First-principles data

Compound; Space group; Functional; Remark; Net magnetic moment [μB/atom]; measured
Ag1 Cs2 Zn2; R3̄m; DFT (r2SCAN); -; 0.00; -
Br1 S1 Ti1; Pmmn; rev-vdW-DF2; -; 0.00; -
Ca1 N3 Ti2; P3̄m1; DFT (PBEsol); -; 0.00; -
Bi7 Cs3 Se12; Cm; DFT (r2SCAN); -; 0.00; -
As1 Sb3 Te2; C2/c; r2SCAN+rVV10; -; 0.00; -
Fe2 Si1 Ti1; Fm3̄m; r2SCAN+rVV10; -; 0.00; -
In1 La3 Te6; P2₁/m; r2SCAN+rVV10; -; 0.00; -
Ca3 Co1 Ir1 O6; R3̄c; DFT (r2SCAN); -; 0.00; -
alpha-Fe₆Ga₅; -; DFT (r2SCAN); -; 1.35; -
N4 Ta1 Zr4; I4/m; DFT (r2SCAN); -; 0.00; -
copper(I) azide; I4₁/amd; r2SCAN+rVV10; -; 0.00; -
Sr2 Zn7; R3̄m; DFT (r2SCAN); -; 0.00; -
Fe3Si; Pm-3m; DFT (r2SCAN); -; 1.89; Fe3Si (Fm-3m): net moment = 1.2 μB/atom (roughly)
Er2GeSi2; Immm; DFT (r2SCAN); 4f moments left out; 0.00; -
rubidium calcium carbonate fluoride; P6̄2m; DFT (r2SCAN); -; 0.00; -
In1 O3 Si1; P3̄1m; DFT (r2SCAN); -; 0.00; -
Nb1 Ta1 W1; Fmm2; r2SCAN+rVV10; -; 0.00; -
In2 Mg2 S1 Se4; P3̄m1; HSEsol; -; 0.00; -
Bi3 S4; R3̄m; optB86b-vdW; -; 0.00; -
Ni2 Sn1 Ti2; P4₂/mnm; r2SCAN+rVV10; -; 0.00; -
Ni1 Pt2 Ta1; Pmmn; DFT (r2SCAN); -; 0.00; -
Al4 Fe1 Mn3; P4/mmm; DFT (r2SCAN); -; 0.07; -
Ta3AlC; Cmcm; DFT (PBEsol); -; 0.00; -
Fe1 O3 Rb3; C2/m; DFT (r2SCAN); -; 0.00; -